We ran PBEsol on Mg3TiIr4 [P4/mmm, #123] and found that its ρ(300 K) is 5.3 μΩ-cm.
We ran r2SCAN on V2InC [P63/mmc, #194] and found that its ρ(300 K) is 26.1 μΩ-cm.
When OsB2 (osmium diboride) [P63/mmc, #194] is calculated with PBEsol, the ρ(300 K) is 42.0 μΩ-cm. In the lab, OsB2 (orthorhombic, Pmmn) shows a resistivity of 36 μΩ cm (ceramic, 300 K, four-probe ac resistivity).
When CaYAu2Ga4 [Amm2, #38] is calculated with r2SCAN, the ρ(300 K) is 23.4 μΩ-cm.
We ran r2SCAN on TiZn [P4/mmm] and found that its ρ(300 K) is 23.5 μΩ-cm.
When NiTaP2 [P63/mmc] is calculated with PBEsol, the ρ(300 K) is 14.8 μΩ-cm.
When CaSrAgGa [F-43m] is calculated with r2SCAN, the ρ(300 K) is 27.9 μΩ-cm.
We ran r2SCAN on Ti2Ru3RhAl2 [I-4m2, #119] and found that its ρ(300 K) is 17.7 μΩ-cm.
When LaYGaZn [F-43m, #216] is calculated with r2SCAN, the ρ(300 K) is 53.3 μΩ-cm.
We ran PBEsol on AuPd [I41/amd, #141] (fixed PtPd cell) and found that its ρ(300 K) is 3.5 μΩ-cm. Experiment gives unstrained AuPd (alloy, Fm-3m) a resistivity of 23.53 μΩ cm (293 K, recommended value from a critical evaluation of measurements).
When Zr3B4 [Immm, #71] (fixed Ti3B4 cell) is calculated with r2SCAN, the ρ(300 K) is 11.0 μΩ-cm.
When MnP-type nickel monosilicide is calculated with PBEsol, the ρ(300 K) is 8.8 μΩ-cm. Measurements on NiSi (Pnma) find a resistivity of 14 μΩ cm.
We ran PBEsol on MgLa2 [C2/c] and found that its ρ(300 K) is 119.9 μΩ-cm.
When YIrCoSi2 [I-4m2] (on the lattice of CaIrCoSi2) is calculated with PBEsol, the ρ(300 K) is 18.9 μΩ-cm.
We ran PBEsol on Ti2W2C3 [Imm2] and found that its ρ(300 K) is 36.0 μΩ-cm.
When NbTiC2 [P4/mmm, #123] (fixed ZrTiC2 cell) is calculated with r2SCAN, the ρ(300 K) is 32.2 μΩ-cm.